Computed values

Q: What does DFT-PBEsol give for tetragonal ZrTaSi2 (zirconium tantalum silicide) (space group #123)?
A: The volume per atom is 17.7 Å^3/atom.

Task: estimate the SevenNet-0 (machine-learned potential) result for Ge3As4 (space group Fd-3m).
Answer: volume per atom 23.0 Å^3/atom

Task: estimate the PET-MAD-S 1.6 (machine-learned potential) result for Au2CuSn3 (space group P63/mcm).
Answer: volume per atom 21.6 Å^3/atom

Task: estimate the DFT-PBE result for hexagonal BaTiS3 (space group P63/mmc) (+1% uniaxial strain along [1-100]).
Answer: volume per atom 23.6 Å^3/atom
In experiments on unstrained BaTiS3 (P63/mmc), the volume is 22.92 Å³/atom (diffraction).

Q: What does SCAN give for trigonal MgBe2As2 (magnesium beryllium arsenide) (space group #164)?
A: The volume per atom is 15.8 Å^3/atom.

Q: What does rev-vdW-DF2 give for RuO4 (space group P-43n) (at 0.5 GPa)?
A: The volume per atom is 14.7 Å^3/atom.

Task: estimate the DFT-PBE result for Li2ClI (space group R-3m).
Answer: volume per atom 22.2 Å^3/atom

Task: estimate the DFT-PBEsol result for Ag2CuSn (space group P21/m) (-2.25% biaxial strain in the (010) plane).
Answer: volume per atom 16.5 Å^3/atom

Q: What does DFT-PBE give for tetragonal ordered Ag3OCl0.5Br0.5 (space group #123)?
A: The volume per atom is 18.8 Å^3/atom.

Q: What does DFT-PBEsol give for In3GaSbBi3 (space group Pmm2) (+0.5% uniaxial strain along [100])?
A: The volume per atom is 27.9 Å^3/atom.

Q: What does DFT-PBE give for CoNi2WO6 (space group R3)?
A: The volume per atom is 10.5 Å^3/atom.

Task: estimate the PET-OMat-S (machine-learned potential) result for orthorhombic ordered Hf1.5Zr1.5AlN (space group #38) (under biaxial strain of +2.4% in the (100) plane).
Answer: volume per atom 17.7 Å^3/atom